{"compound": "Pb3MgSnSe5", "space_group": "R-3m, No. 166", "system": "ordered R-3m structure with 33% unlike-atom pairs", "method": "r2SCAN", "V/N [Å^3/atom]": 27.3}
{"compound": "Na2H16SO12", "space_group": "P-1, No. 2", "system": "(001) plane strained biaxially by +0.75%", "method": "r2SCAN+D3(BJ)", "V/N [Å^3/atom]": 8.4, "lab value": "unstrained Na2H16SO12 (P-1): volume 8.45 Å³/atom (293 K, diffraction)"}
{"compound": "GaAl5P5As", "space_group": "P3m1, No. 156", "system": "(0001) plane strained biaxially by -3.6%", "method": "PBEsol", "V/N [Å^3/atom]": 19.7}
{"compound": "Pt6SiSb", "space_group": "P4/mmm, No. 123", "method": "r2SCAN", "V/N [Å^3/atom]": 15.7}